According to r2SCAN, Si-site Pd (PdSi) in orthorhombic magnesium silicon nitride [Pna21] (substituted fraction x = 1/8) has a calculated largest energy gap near the Fermi level of 2.489 eV and a calculated energy separation between the highest filled and lowest empty states of 0.475 eV. In experiments on undoped MgSiN2 (Pna21), the band gap is 5.6 eV (X-ray emission and absorption).

At the vdW-DF3-opt1 level, NaLi2BiBr6 [R3] shows a calculated largest energy gap near the Fermi level of 3.222 eV and a calculated energy separation between the highest filled and lowest empty states of 3.222 eV.

According to r²SCAN0, HgZnSe2 [P-4m2] has a calculated largest energy gap near the Fermi level of 1.713 eV and a calculated energy separation between the highest filled and lowest empty states of 1.713 eV.

At the r2SCAN level, Ge3Se2Te [P21/m] (remark: doubtful: the k-points may have missed a band edge, or a crossing of bands) shows a calculated largest energy gap near the Fermi level of 0.262 eV and a calculated energy separation between the highest filled and lowest empty states of 0.262 eV.

At the HSE06 level, a neutral Te antisite on the Au site in K5AuO2Te [P4/mmm, no. 123] (36-atom supercell) shows a calculated largest energy gap near the Fermi level of 2.146 eV, a calculated energy separation between the highest filled and lowest empty states of 0.000 eV, a cell spin magnetic moment of 1 μB and a largest local spin magnetic moment μ_spin of 0.237 μB.

According to HSE06, BeZn3S4 [I-42m] has a calculated largest energy gap near the Fermi level of 3.922 eV and a calculated energy separation between the highest filled and lowest empty states of 3.922 eV.

At the rVV10 level, Sn3PtS4Se4 [Pm] shows a calculated largest energy gap near the Fermi level of 0.433 eV and a calculated energy separation between the highest filled and lowest empty states of 0.433 eV.

According to B1WC, scheelite-type CaMoO4 [I41/a] has a calculated largest energy gap near the Fermi level of 4.980 eV and a calculated energy separation between the highest filled and lowest empty states of 4.980 eV. Experiment gives it a band gap of 4.76 eV (single crystal, optical absorption edge).

According to LDA, KH8N3 [C2221] has a calculated largest energy gap near the Fermi level of 2.354 eV and a calculated energy separation between the highest filled and lowest empty states of 2.354 eV.

According to HSE06, Te-site Se (SeTe) in NaAu3TiTe4 [P-43m] (dopant: Se, 12.5%) has a calculated largest energy gap near the Fermi level of 1.236 eV and a calculated energy separation between the highest filled and lowest empty states of 1.236 eV.

At the HSE06 level, Sc-site Pt (PtSc) in delafossite ScCuO2 [R-3m] (substituted fraction x = 1/7) (remark: doubtful) shows a calculated largest energy gap near the Fermi level of 1.319 eV. As measured, undoped ScCuO2 (3-layer polytype, R-3m) has an optical gap of 3.88 eV (powder, UV-vis absorption spectra).

According to HSE06, Cu-site Fe (FeCu) in chalcopyrite copper aluminum sulfide [I-42d] (substituted fraction x = 1/8) has a calculated largest energy gap near the Fermi level of 1.912 eV, a calculated energy separation between the highest filled and lowest empty states of 1.912 eV, a cell spin magnetic moment of 3 μB and a largest local spin magnetic moment μ_spin of 2.735 μB. As measured, undoped CuAlS2 (chalcopyrite, I-42d) has a band gap of 3.5 eV (direct).

According to DD-RSH-CAM, Sb-site As (AsSb) (site 4 of 4) in Al3PSb2 [Pm] (substituted fraction x = 1/16) has a calculated largest energy gap near the Fermi level of 1.307 eV and a calculated energy separation between the highest filled and lowest empty states of 1.307 eV.

According to HSE06, a neutral Cs vacancy in Cs2Hg3Se4 [C2/m] (36-atom cell) has a calculated largest energy gap near the Fermi level of 1.740 eV and a calculated energy separation between the highest filled and lowest empty states of 0.000 eV. Measurements on undoped Cs2Hg3Se4 (Ibam) find a band gap of 2.6 eV.

According to r²SCAN+D3(BJ), Se-site Si (SiSe) in cinnabar-type mercuric selenide (dopant: Si, 3.7%) has a calculated largest energy gap near the Fermi level of 0.410 eV and a calculated energy separation between the highest filled and lowest empty states of 0.179 eV. When undoped HgSe (F-43m) is measured, the band gap is 0.0 eV (zero-gap material).

According to r²SCAN+rVV10, CdSnSiO5 [C2/c] has a calculated largest energy gap near the Fermi level of 3.102 eV and a calculated energy separation between the highest filled and lowest empty states of 3.102 eV.